Calculated properties

Ga3AlN4 (space group Pm) by Boltzmann equation in r2SCAN => coherence fraction κ_C/(κ_P + κ_C) at 300 K from r2SCAN BTE calculations 0.05 %, lattice thermal conductivity anisotropy ratio κ_max/κ_min at 300 K (BTE, r2SCAN) 1.30, lattice thermal conductivity along the least conductive direction at 300 K (BTE, r2SCAN) 126.53 W m⁻¹ K⁻¹, mean ratio of phonon line width to phonon frequency at 300 K (DFT-BTE, r2SCAN) 0.30 %, orientationally averaged κ_lat at 300 K from r2SCAN 141.3 W m⁻¹ K⁻¹
tetragonal GaHg2AgTe4 (space group I-42m, No. 121) by Boltzmann equation in r2SCAN+rVV10 => coherence fraction κ_C/(κ_P + κ_C) at 300 K from r2SCAN BTE calculations 17.57 %, lattice thermal conductivity anisotropy ratio κ_max/κ_min at 300 K (BTE, r2SCAN) 1.47, lattice thermal conductivity along the least conductive direction at 300 K (BTE, r2SCAN) 0.40 W m⁻¹ K⁻¹, mean ratio of phonon line width to phonon frequency at 300 K (DFT-BTE, r2SCAN) 6.99 %, lattice thermal conductivity (κ_xx + κ_yy + κ_zz)/3 at 300 K (r2SCAN, BTE) 0.53 W m⁻¹ K⁻¹
trigonal BaSb2O6 (space group P-31m, No. 162) by Boltzmann equation in r2SCAN => coherence fraction κ_C/(κ_P + κ_C) at 300 K from r2SCAN BTE calculations 2.27 %, lattice thermal conductivity anisotropy ratio κ_max/κ_min at 300 K (BTE, r2SCAN) 2.70, lattice thermal conductivity along the least conductive direction at 300 K (BTE, r2SCAN) 3.94 W m⁻¹ K⁻¹, mean ratio of phonon line width to phonon frequency at 300 K (DFT-BTE, r2SCAN) 0.92 %, orientationally averaged κ_lat at 300 K from r2SCAN 8.41 W m⁻¹ K⁻¹
zircon-type ZrSiO4 by Boltzmann equation in r2SCAN => coherence fraction κ_C/(κ_P + κ_C) at 300 K from r2SCAN BTE calculations 1.68 %, lattice thermal conductivity anisotropy ratio κ_max/κ_min at 300 K (BTE, r2SCAN) 1.20, lattice thermal conductivity along the least conductive direction at 300 K (BTE, r2SCAN) 20.14 W m⁻¹ K⁻¹, mean ratio of phonon line width to phonon frequency at 300 K (DFT-BTE, r2SCAN) 0.89 %, lattice thermal conductivity (κ_xx + κ_yy + κ_zz)/3 at 300 K (r2SCAN, BTE) 21.47 W m⁻¹ K⁻¹, mean phonon thermal conductivity κ_ph at 300 K and 20 nm grain size calculated with the r2SCAN functional 7.41 W m⁻¹ K⁻¹; vs experiment: thermal conductivity = 6.1 W/(m K) (zircon, ceramic)
chalcopyrite CuAlS2 (space group I-42d) by Boltzmann equation in r2SCAN => coherence fraction κ_C/(κ_P + κ_C) at 300 K from r2SCAN BTE calculations 1.82 %, lattice thermal conductivity anisotropy ratio κ_max/κ_min at 300 K (BTE, r2SCAN) 1.03, lattice thermal conductivity along the least conductive direction at 300 K (BTE, r2SCAN) 6.87 W m⁻¹ K⁻¹, mean ratio of phonon line width to phonon frequency at 300 K (DFT-BTE, r2SCAN) 2.39 %, lattice thermal conductivity (κ_xx + κ_yy + κ_zz)/3 at 300 K (r2SCAN, BTE) 7.01 W m⁻¹ K⁻¹, mean phonon thermal conductivity κ_ph at 300 K and 20 nm grain size calculated with the r2SCAN functional 1.32 W m⁻¹ K⁻¹
cubic SnPtTe (space group P213, No. 198) by Boltzmann equation in r2SCAN => coherence fraction κ_C/(κ_P + κ_C) at 300 K from r2SCAN BTE calculations 0.78 %, lattice thermal conductivity anisotropy ratio κ_max/κ_min at 300 K (BTE, r2SCAN) 1.00, lattice thermal conductivity along the least conductive direction at 300 K (BTE, r2SCAN) 9.81 W m⁻¹ K⁻¹, mean ratio of phonon line width to phonon frequency at 300 K (DFT-BTE, r2SCAN) 0.35 %, lattice thermal conductivity (κ_xx + κ_yy + κ_zz)/3 at 300 K (r2SCAN, BTE) 9.81 W m⁻¹ K⁻¹
rhombohedral Ti8O13 (space group R-3, No. 148) by Boltzmann equation in r2SCAN => coherence fraction κ_C/(κ_P + κ_C) at 300 K from r2SCAN BTE calculations 26.81 %, lattice thermal conductivity anisotropy ratio κ_max/κ_min at 300 K (BTE, r2SCAN) 1.13, lattice thermal conductivity along the least conductive direction at 300 K (BTE, r2SCAN) 2.48 W m⁻¹ K⁻¹, mean phonon Γ/ω (r2SCAN, 300 K) 4.5 %, orientationally averaged κ_lat at 300 K from r2SCAN 2.59 W m⁻¹ K⁻¹
BiWSbO6 (space group C2) by Boltzmann equation in r2SCAN => coherence fraction κ_C/(κ_P + κ_C) at 300 K from r2SCAN BTE calculations 17.64 %, lattice thermal conductivity anisotropy ratio κ_max/κ_min at 300 K (BTE, r2SCAN) 2.21, lattice thermal conductivity along the least conductive direction at 300 K (BTE, r2SCAN) 1.66 W m⁻¹ K⁻¹, mean ratio of phonon line width to phonon frequency at 300 K (DFT-BTE, r2SCAN) 2.84 %, orientationally averaged κ_lat at 300 K from r2SCAN 2.78 W m⁻¹ K⁻¹
rhombohedral ordered In1.5Al0.5O3 (space group R-3, No. 148) by Boltzmann equation in r2SCAN => coherence fraction κ_C/(κ_P + κ_C) at 300 K from r2SCAN BTE calculations 4.10 %, lattice thermal conductivity anisotropy ratio κ_max/κ_min at 300 K (BTE, r2SCAN) 1.21, lattice thermal conductivity along the least conductive direction at 300 K (BTE, r2SCAN) 11.24 W m⁻¹ K⁻¹, mean ratio of phonon line width to phonon frequency at 300 K (DFT-BTE, r2SCAN) 1.67 %, orientationally averaged κ_lat at 300 K from r2SCAN 12.82 W m⁻¹ K⁻¹
LiMgAs (space group F-43m) by Boltzmann equation in r2SCAN+rVV10 => coherence fraction κ_C/(κ_P + κ_C) at 300 K from r2SCAN BTE calculations 1.03 %, lattice thermal conductivity anisotropy ratio κ_max/κ_min at 300 K (BTE, r2SCAN) 1.00, lattice thermal conductivity along the least conductive direction at 300 K (BTE, r2SCAN) 11.13 W m⁻¹ K⁻¹, mean ratio of phonon line width to phonon frequency at 300 K (DFT-BTE, r2SCAN) 1.42 %, mean phonon thermal conductivity κ_ph at 300 K calculated using r2SCAN with van der Waals corrections 11.13 W m⁻¹ K⁻¹
orthorhombic SnZnAsP (space group I212121, No. 24) by Boltzmann equation in r2SCAN+rVV10 => coherence fraction κ_C/(κ_P + κ_C) at 300 K from r2SCAN BTE calculations 0.38 %, lattice thermal conductivity anisotropy ratio κ_max/κ_min at 300 K (BTE, r2SCAN) 1.11, lattice thermal conductivity along the least conductive direction at 300 K (BTE, r2SCAN) 23.29 W m⁻¹ K⁻¹, mode-averaged phonon linewidth normalized by frequency at 300 K in r2SCAN with van der Waals corrections 0.9 %, lattice thermal conductivity (κ_xx + κ_yy + κ_zz)/3 at 300 K (r2SCAN, BTE) 24.53 W m⁻¹ K⁻¹; vs experiment: SnZnAsP (alloy, I-42d): thermal conductivity = 2.3 W/(m K) (300 K, flash thermal diffusivity)
hexagonal AlScCO (space group P63mc, No. 186) by Boltzmann equation in r2SCAN => coherence fraction κ_C/(κ_P + κ_C) at 300 K from r2SCAN BTE calculations 1.00 %, lattice thermal conductivity anisotropy ratio κ_max/κ_min at 300 K (BTE, r2SCAN) 1.17, lattice thermal conductivity along the least conductive direction at 300 K (BTE, r2SCAN) 23.81 W m⁻¹ K⁻¹, mean ratio of phonon line width to phonon frequency at 300 K (DFT-BTE, r2SCAN) 0.90 %, lattice thermal conductivity (κ_xx + κ_yy + κ_zz)/3 at 300 K (r2SCAN, BTE) 26.43 W m⁻¹ K⁻¹, mean phonon thermal conductivity κ_ph at 300 K and 20 nm grain size calculated with the r2SCAN functional 8.6 W m⁻¹ K⁻¹
tetragonal Zn2HgMgS4 (space group I-42m, No. 121) by Boltzmann equation in r2SCAN => coherence fraction κ_C/(κ_P + κ_C) at 300 K from r2SCAN BTE calculations 3.44 %, lattice thermal conductivity anisotropy ratio κ_max/κ_min at 300 K (BTE, r2SCAN) 1.38, lattice thermal conductivity along the least conductive direction at 300 K (BTE, r2SCAN) 2.82 W m⁻¹ K⁻¹, mean ratio of phonon line width to phonon frequency at 300 K (DFT-BTE, r2SCAN) 1.82 %, lattice thermal conductivity (κ_xx + κ_yy + κ_zz)/3 at 300 K (r2SCAN, BTE) 3.53 W m⁻¹ K⁻¹, mean phonon thermal conductivity κ_ph at 300 K and 20 nm grain size calculated with the r2SCAN functional 1.31 W m⁻¹ K⁻¹
tetragonal ordered Mg0.5Zn0.5S (space group P-4m2, No. 115) by Boltzmann equation in r2SCAN+rVV10 => coherence fraction κ_C/(κ_P + κ_C) at 300 K from r2SCAN BTE calculations 0.54 %, lattice thermal conductivity anisotropy ratio κ_max/κ_min at 300 K (BTE, r2SCAN) 1.24, smallest principal value of the lattice thermal conductivity tensor at 300 K from r²SCAN with van der Waals interactions 15.45 W m⁻¹ K⁻¹, mean ratio of phonon line width to phonon frequency at 300 K (DFT-BTE, r2SCAN) 1.01 %, lattice thermal conductivity (κ_xx + κ_yy + κ_zz)/3 at 300 K (r2SCAN, BTE) 17.94 W m⁻¹ K⁻¹
tetragonal HfSiO4 (space group I41/amd, No. 141) by Boltzmann equation in r2SCAN => coherence fraction κ_C/(κ_P + κ_C) at 300 K from r2SCAN BTE calculations 2.00 %, lattice thermal conductivity anisotropy ratio κ_max/κ_min at 300 K (BTE, r2SCAN) 1.15, lattice thermal conductivity along the least conductive direction at 300 K (BTE, r2SCAN) 19.33 W m⁻¹ K⁻¹, mean ratio of phonon line width to phonon frequency at 300 K (DFT-BTE, r2SCAN) 1.00 %, orientationally averaged κ_lat at 300 K from r2SCAN 20.29 W m⁻¹ K⁻¹; vs experiment: thermal conductivity = 13.3 W/(m K) (polycrystal, 97.6% dense, 303 K, laser flash and hot disk)
MgCd3S4 (space group P-43m) by Boltzmann equation in r2SCAN => coherence fraction κ_C/(κ_P + κ_C) at 300 K from r2SCAN BTE calculations 1.53 %, lattice thermal conductivity anisotropy ratio κ_max/κ_min at 300 K (BTE, r2SCAN) 1.00, lattice thermal conductivity along the least conductive direction at 300 K (BTE, r2SCAN) 8.84 W m⁻¹ K⁻¹, mean ratio of phonon line width to phonon frequency at 300 K (DFT-BTE, r2SCAN) 1.43 %, orientationally averaged κ_lat at 300 K from r2SCAN 8.84 W m⁻¹ K⁻¹
KGeON (space group Pca21) by Boltzmann equation in r2SCAN => coherence fraction κ_C/(κ_P + κ_C) at 300 K from r2SCAN BTE calculations 7.00 %, lattice thermal conductivity anisotropy ratio κ_max/κ_min at 300 K (BTE, r2SCAN) 3.31, lattice thermal conductivity along the least conductive direction at 300 K (BTE, r2SCAN) 1.83 W m⁻¹ K⁻¹, mean ratio of phonon line width to phonon frequency at 300 K (DFT-BTE, r2SCAN) 2.10 %, orientationally averaged κ_lat at 300 K from r2SCAN 4.1 W m⁻¹ K⁻¹
zinc-blende CdTe (space group F-43m) by Boltzmann equation in r2SCAN+rVV10 => coherence fraction κ_C/(κ_P + κ_C) at 300 K from r2SCAN BTE calculations 1.63 %, lattice thermal conductivity anisotropy ratio κ_max/κ_min at 300 K (BTE, r2SCAN) 1.00, lattice thermal conductivity along the least conductive direction at 300 K (BTE, r2SCAN) 5.52 W m⁻¹ K⁻¹, mean ratio of phonon line width to phonon frequency at 300 K (DFT-BTE, r2SCAN) 2.69 %, mean phonon thermal conductivity κ_ph at 300 K calculated using r2SCAN with van der Waals corrections 5.52 W m⁻¹ K⁻¹; vs experiment: thermal conductivity = 6.3 W/(m K)
orthorhombic GaSc2S (space group Cmcm, No. 63) by Boltzmann equation in r2SCAN+rVV10 => coherence fraction κ_C/(κ_P + κ_C) at 300 K from r2SCAN BTE calculations 1.30 %, mean ratio of phonon line width to phonon frequency at 300 K (DFT-BTE, r2SCAN) 0.79 %
Al2MgO4 spinel by Boltzmann equation in r2SCAN+rVV10 => coherence fraction κ_C/(κ_P + κ_C) at 300 K from r2SCAN BTE calculations 3.33 %, lattice thermal conductivity anisotropy ratio κ_max/κ_min at 300 K (BTE, r2SCAN) 1.00, lattice thermal conductivity along the least conductive direction at 300 K (BTE, r2SCAN) 37.03 W m⁻¹ K⁻¹, mean ratio of phonon line width to phonon frequency at 300 K (DFT-BTE, r2SCAN) 0.74 %, mean phonon thermal conductivity κ_ph at 300 K calculated using r2SCAN with van der Waals corrections 37.03 W m⁻¹ K⁻¹; vs experiment: thermal conductivity = 0.15 W/(cm K) (spinel, single crystal, 298 K)
Ca5Bi6O8Cl12 (space group Immm) by Boltzmann equation in r2SCAN => coherence fraction κ_C/(κ_P + κ_C) at 300 K from r2SCAN BTE calculations 27.49 %, lattice thermal conductivity anisotropy ratio κ_max/κ_min at 300 K (BTE, r2SCAN) 3.71, lattice thermal conductivity along the least conductive direction at 300 K (BTE, r2SCAN) 0.52 W m⁻¹ K⁻¹, mean ratio of phonon line width to phonon frequency at 300 K (DFT-BTE, r2SCAN) 5.38 %, lattice thermal conductivity (κ_xx + κ_yy + κ_zz)/3 at 300 K (r2SCAN, BTE) 1.25 W m⁻¹ K⁻¹
tetragonal SnHgK2Se4 (space group I-42m, No. 121) by Boltzmann equation in r2SCAN => coherence fraction κ_C/(κ_P + κ_C) at 300 K from r2SCAN BTE calculations 16.94 %, κ_L,max/κ_L,min (r2SCAN, 300 K) 2.64, smallest principal value of the lattice thermal conductivity tensor at 300 K calculated with the r²SCAN functional 0.44 W m⁻¹ K⁻¹, mean phonon Γ/ω (r2SCAN, 300 K) 6.7 %, lattice thermal conductivity (κ_xx + κ_yy + κ_zz)/3 at 300 K (r2SCAN, BTE) 0.68 W m⁻¹ K⁻¹
tetragonal GaCd2CuTe4 (space group I-42m, No. 121) by Boltzmann equation in r2SCAN => coherence fraction κ_C/(κ_P + κ_C) at 300 K from r2SCAN BTE calculations 2.26 %, lattice thermal conductivity anisotropy ratio κ_max/κ_min at 300 K (BTE, r2SCAN) 1.09, lattice thermal conductivity along the least conductive direction at 300 K (BTE, r2SCAN) 4.10 W m⁻¹ K⁻¹, mean ratio of phonon line width to phonon frequency at 300 K (DFT-BTE, r2SCAN) 1.75 %, orientationally averaged κ_lat at 300 K from r2SCAN 4.3 W m⁻¹ K⁻¹
tialite (TiAl2O5) by Boltzmann equation in r2SCAN => coherence fraction κ_C/(κ_P + κ_C) at 300 K from r2SCAN BTE calculations 6.75 %, lattice thermal conductivity along the least conductive direction at 300 K (BTE, r2SCAN) 11.51 W m⁻¹ K⁻¹, mean ratio of phonon line width to phonon frequency at 300 K (DFT-BTE, r2SCAN) 2.43 %, orientationally averaged κ_lat at 300 K from r2SCAN 12.39 W m⁻¹ K⁻¹; vs experiment: thermal conductivity = 2 W/(m K)